Computed values

* LaCu₃Al₂ [Cmmm, orthorhombic]: linear response in r2SCAN EPC constant λ calculated with r2SCAN 0.34
* NaLaGeSe₄ [P2₁, monoclinic]: r2SCAN magnetization M 0.00 μB/atom
* NiAsP₇ [C2/m, monoclinic]: HSE06 theoretical minimum vertical gap between the valence and conduction bands 1.29 eV
* LuPtSi [P6̄m2, hexagonal]: PBEsol magnetization M 0.00 μB/atom
* potassium uranate [I4/mmm, tetragonal]: r2SCAN+rVV10 cell volume per atom 17.5 Å³/atom [experimental value: volume 17.62 Å³/atom (diffraction)]
* CsVMoO₆ [Ima2, orthorhombic]: r2SCAN magnetization M 0.00 μB/atom
* lead sulfide [C2/m, monoclinic]: G0W0 from r2SCAN (with r2SCAN's spin-orbit coupling added) theoretical E_g^dir (G0W0+SOC) 1.02 eV, smallest vertical gap minus band gap by single-shot GW including spin-orbit effects 0.00 eV
* Rb2PdBr4 [P4/mmm]: r2SCAN+rVV10 ε_s 4.6
* ordered Na₀.₂Li₀.₈ [I4/m, tetragonal]: PBE crystal density 0.72 g cm⁻³, decomposition energy (negative if stable) 28 meV per atom, cohesive energy per atom 1.47 eV/atom, electronic DOS g(E_F) 0.49 per eV per atom
* magnesium orthogermanate [P4₁22, tetragonal], temperature: 300, bands: hse06, carriers: electrons, doping: 19: AMSET (r2SCAN's bands fitted to HSE06's, with spin-orbit coupling) thermoelectric power from AMSET for 10¹⁹ electrons/cm³ at 300 K -149 μV/K, peak n-type thermoelectric power factor S²σ at 300 K from AMSET 4.0 μW/(cm K²), peak n-type ZT at 300 K with an assumed lattice thermal conductivity 0.11
* Y4NiCu3Si4 [P-6m2]: r2SCAN hyperbolic window width ΔE 0.00 eV, chroma C* 27, CIELAB lightness 76, CIELAB red–green component -1, CIE b* 27, minimum plasma frequency over polarization directions 1.05 eV
* InSb₂Se₄Cl [C2/m, monoclinic]: r2SCAN+rVV10 cell volume per atom 26.0 Å³/atom
* LiBaBr₃ [Ama2, orthorhombic]: HSE06 theoretical minimum vertical gap between the valence and conduction bands 5.49 eV
* CsTlTeS₂ [Cc, monoclinic]: r2SCAN+rVV10 formation energy per atom -0.65 eV/atom
* ScSI [Pmmn, orthorhombic]: r2SCAN+D4 cell volume per atom 30.0 Å³/atom
* KGeSiH [P6₃mc, hexagonal]: r2SCAN cell volume per atom 20.9 Å³/atom
* SnGeF4 [P2/c]: HSE06 theoretical E_g 4.67 eV
* Rb₃BN₂ [R3̄c, rhombohedral]: r2SCAN formation energy per atom -0.50 eV/atom
* tetragonal silicon disulfide: r2SCAN+D4 formation energy per atom -0.75 eV/atom [experimental value: SiS2 (Ibam): formation enthalpy -250.6 kJ/mol (298 K)]
* Tl₂LaI₅ [P2₁/m, monoclinic]: r2SCAN+rVV10 crystal density 6.19 g cm⁻³, decomposition energy (negative if stable) 55 meV per atom, cohesive energy per atom 3.24 eV/atom
* Ca₅Rh₆Sb₆ [Im3̄m, cubic]: a learned potential, quasi-harmonic to first order, on a structure that the potential relaxed and DFT didn't α_L (directional avg., 300 K, ML potential) 11.2 ppm/K, mean α_L (ML potential, 300–1000 K) 11.6 ppm/K, Grüneisen parameter γ at 300 K (MLIP) 1.60, α_V K_T (300 K, ML potential) 2.97 MPa/K, lattice thermal expansion coefficient (1/a)(da/dT) at 300 K with an ML potential 11.2 ppm/K, coefficient of thermal expansion in the b direction at 300 K calculated with a machine learning interatomic potential 11.2 ppm/K
* TcRu₂RhB₆ [P3m1, trigonal]: r2SCAN crystal density 8.21 g cm⁻³, decomposition energy (negative if stable) 74 meV per atom, cohesive energy per atom 6.48 eV/atom, electronic DOS g(E_F) 0.21 per eV per atom
* Nb5W [P4/mmm]: r2SCAN magnetization M 0.00 μB/atom
* Pb₃Te₂I₂ [C2/m, monoclinic]: r2SCAN, of the electrons alone Δn 0.749, refraction index 3.286
* LuRuSi [Pnma, orthorhombic]: r2SCAN magnetization M 0.00 μB/atom
* MgPt [Pm3̄m, cubic]: r2SCAN hyperbolic window width ΔE 0.00 eV, chroma C* 1, CIELAB lightness 85, CIELAB red–green component -1, CIE b* 1, minimum plasma frequency over polarization directions 7.61 eV
* zinc indium sulfide [P3m1, trigonal]: an independent-particle absorption spectrum (r2SCAN+rVV10, shifted to HSE06's gap) 589 nm birefringence 0.390, RI at 589 nm 2.82, theoretical offset of the absorption edge above E_g 0.58 eV [experimental value: ZnIn2S4 (R3m): refractive index 2.5 (single crystal, at 480 nm, interference fringes at 10 micrometre wavelength)]
* silver bismuth sulfide [R3̄m, rhombohedral]: r2SCAN+rVV10 crystal density 7.23 g cm⁻³, decomposition energy (negative if stable) -3 meV per atom, cohesive energy per atom 3.30 eV/atom [experimental value: AgBiS2 (matildite, P-3m1): density 6.9 g/cm³ (specific gravity of mineral)]
* LiICl4 [P4/n]: r2SCAN+D4 minimum optical vibrational frequency 33 cm^-1, maximum zone-center phonon frequency with LO-TO splitting 399 cm^-1, total width Δω of the hyperbolic spectral ranges 131 cm^-1, wavenumber of the lowest infrared-active vibration 33 cm^-1
* Li₃Ba₂F₇ [P4̄2₁m, tetragonal]: r2SCAN, for one domain at 0 K absolute c-axis piezoelectric strain coefficient d_33 0.0 pC/N
* Bi4Re2O13 [P1]: r2SCAN+rVV10 crystal density 7.47 g cm⁻³, decomposition energy (negative if stable) 79 meV per atom, cohesive energy per atom 4.83 eV/atom
* Na2BaUOS4 [Imm2]: HSE06 theoretical E_g 1.89 eV